{"compound": "orthorhombic ZnSiN2", "system": "ε_biax = -0.5% in the (001) plane", "method": "DFT (PBEsol)", "lowest optical phonon frequency at Γ (imaginary shown as negative) [cm^-1]": 142.0, "average ε∞": 5.191, "zero-frequency electronic refractive index (directional average)": 2.278, "experimental value": "ZnSiN2 (Pna21): refractive index 2.179 (film, at 676.4 nm, in the basal plane, TE min guided mode, assumed to be n_x)"}
{"compound": "Ti4ZrRh", "space_group": "P4/mmm", "system": "on the lattice of Hf4ZrRh", "method": "DFT (PBEsol)", "density of states within about 0.2 eV of the Fermi energy [states/eV per atom]": 1.276, "ħω_p (directional average) [eV]": 3.067, "intraband plasma frequency ωp (E ∥ ab) [eV]": 3.478, "intraband plasma frequency ωp (E ∥ c) [eV]": 2.003, "direction-averaged ρλ [10⁻¹⁶ Ω m²]": 14.13, "bulk resistivity × MFP, basal plane [10⁻¹⁶ Ω m²]": 11.06}
{"compound": "ScIn2AlN4", "space_group": "R-3m, No. 166", "method": "DFT (PBEsol)", "E_form [eV/atom]": -0.7}
{"compound": "TaAlPt3", "space_group": "Cmcm, No. 63", "system": "lattice fixed to that of TaAlRu3", "method": "r2SCAN meta-GGA", "computed E_gap [eV]": 0.0}
{"compound": "Zr4Bi3AsSe4", "space_group": "Cm, No. 8", "method": "r2SCAN meta-GGA", "E_form [eV/atom]": -1.0}
{"compound": "V2Pd", "space_group": "Fmmm, No. 69", "method": "HSE06 hybrid DFT", "density of states within about 0.2 eV of the Fermi energy [states/eV per atom]": 0.694, "average vF [10⁵ m/s]": 4.562}
{"compound": "LaAl3", "space_group": "Pmmn", "method": "DFT (PBEsol)", "E_form [eV/atom]": -0.4, "experimental value": "LaAl3 (P63/mmc): formation enthalpy -176 kJ/mol (powder, direct calorimetry)"}
{"compound": "LuCu2", "space_group": "Fd-3m", "method": "r2SCAN meta-GGA", "density of states within about 0.2 eV of the Fermi energy [states/eV per atom]": 0.664, "ħω_p (directional average) [eV]": 5.682, "direction-averaged ρλ [10⁻¹⁶ Ω m²]": 8.224}
{"compound": "GeSiC2", "space_group": "P-4m2, No. 115", "system": "P = 2 GPa", "method": "HSE06 hybrid DFT", "computed E_gap [eV]": 2.3}
{"compound": "LaAgGaIn", "space_group": "F-43m, No. 216", "method": "MACE-MPA-0 (machine-learned potential)", "lowest optical phonon frequency at Γ (imaginary shown as negative) [cm^-1]": 92.78}
{"compound": "CsInW2O8", "space_group": "P-3m1", "method": "DFT (PBEsol)", "remark": "without LO-TO splitting", "maximum zone-center phonon frequency (no LO-TO splitting) [cm^-1]": 999}
{"compound": "V7Pt", "space_group": "Im-3m, No. 229", "method": "r2SCAN meta-GGA", "electron-phonon coupling strength λ": 0.516, "electronic mean free path at T = 300 K [nm]": 6.077}